W3MoSe4Te4 (space group Pm, no. 6) (+2.4% strain along [100], no Poisson relaxation) was studied in HSE06@PBE, where its calculated band gap equals 1.26 eV.
Within PBEsol, an atomically thin sheet of ZrS2 is found to have a calculated band gap of 1.03 eV.
ScBi2AlO6 (space group R3, no. 146) was studied in HSE03, where its calculated band gap equals 2.52 eV.
Within r²SCAN, HfW (space group Cmmm) is found to have a calculated band gap of 0.00 eV.
Tl2BiSbTe4 (space group C2/m, no. 12) was studied in PBE (remark: doubtful: the gap is so narrow that the bands may be crossed or inverted), where its calculated band gap equals 0.10 eV.
Within r2SCAN0, GeSi5N8 (space group Pm) (+3% biaxial strain in the (010) plane) is found to have a calculated band gap of 6.18 eV.
Sc3Al2InN6 (space group C2/m, no. 12) was studied in HSE06, where its calculated band gap equals 1.96 eV.
Within AM05, Cu2GaInO4 (space group P-3m1, no. 164) is found to have a calculated band gap of 0.46 eV.
Within PBE, SrTaNb2O6 (space group Amm2, no. 38) (-0.8% axial strain in the [001] direction) is found to have a calculated band gap of 0.00 eV.
TlGa2AlP4 (space group Cm, no. 8) (external pressure of 1.5 GPa) was studied in HSE06@PBE, where its calculated band gap equals 1.84 eV.
Within r²SCAN, tetragonal ZrOS (biaxially strained by +1.5% in the (001) plane, cell otherwise fixed) is found to have a calculated band gap of 1.32 eV.
Within HSE06@PBE, Al2B2N3As (space group Pmm2, no. 25) is found to have a calculated band gap of 1.61 eV.
Zr3Si3N8 (space group R3, no. 146) was studied in TPSS, where its calculated band gap equals 2.59 eV.
Within WC, CsAlO2 (space group Fd-3m) is found to have a calculated band gap of 4.32 eV.
Within GW (G0W0@PBE), TiSnS4 (space group P-3m1) (+1.6% biaxial strain in the (0001) plane) is found to have a calculated band gap of 1.11 eV.
Within vdW-DF-cx, C40 CrSi2 (space group P6222, no. 180) is found to have a calculated band gap of 0.35 eV. Measurements on CrSi2 (P6222) find a band gap of 0.35 eV.
Within PBE0@PBE, RbO4Cl (space group F-43m, no. 216) (+2.4% equibiaxial strain in (001)) is found to have a calculated band gap of 7.71 eV.
CdMn2Te3 (space group P3m1, no. 156) (-1% axial strain in the [0001] direction) was studied in PBEsol, where its calculated band gap equals 0.00 eV.
Zn3In2S6 (space group P3m1, no. 156) was studied in PBE+D3(BJ) (remark: doubtful: the gap is so narrow that the bands may be crossed or inverted), where its calculated band gap equals 0.13 eV. In the lab, Zn3In2S6 (P3m1) shows a band gap of 2.8 eV (optical absorption).
Within LDA, Hf5TiN6 (space group C2/m, no. 12) is found to have a calculated band gap of 0.00 eV.
ZrTi7N4 (space group Cm, no. 8) (+2% equibiaxial strain in (001)) was studied in r²SCAN, where its calculated band gap equals 0.00 eV.
Within PBE, W3Mo2CrN6 (space group C2/m, no. 12) (+2.4% equibiaxial strain in (001)) is found to have a calculated band gap of 0.00 eV.
Pb2SSe (space group R-3m, no. 166) was studied in HSE06, where its calculated band gap equals 0.72 eV. In experiments on PbS0.5Se0.5 (alloy, Fm-3m), the band gap is 0.33 eV (300 K).
Within PBEsol, InGa5As6 (space group Cm) is found to have a calculated band gap of 0.18 eV.
Within GW (G0W0@PBE), ZrHfO4 (space group I-4m2, no. 119) (-1.5% equibiaxial strain in (001)) is found to have a calculated band gap of 6.11 eV.
KMgLaMoO6 (space group F-43m, no. 216) was studied in vdW-DF-cx, where its calculated band gap equals 1.89 eV.
Within PBE0, ScIn3O6 (space group R3, no. 146) is found to have a calculated band gap of 4.23 eV.
Within PBEsol, LaTaO4 (space group P-4m2, no. 115) is found to have a calculated band gap of 1.98 eV.
SnPtS4 (space group P2/m, no. 10) (-1% equibiaxial strain in (100)) was studied in GW (G0W0@PBE), where its calculated band gap equals 1.53 eV.
Within SCAN, GeSi2C2Sn (space group Cm, no. 8) (+1% axial strain in the [010] direction) is found to have a calculated band gap of 0.00 eV.
Within LDA, A15 V3Si (space group Pm-3n, no. 223) (external pressure of 8 GPa) is found to have a calculated band gap of 0.00 eV. Experimentally, V3Si (Pm-3n) at ambient pressure has a band gap of 0 eV (a metal, no gap).
Within r²SCAN, an atomically thin sheet of ZrSSe (same cell size and shape as SnSSe) is found to have a calculated band gap of 0.98 eV.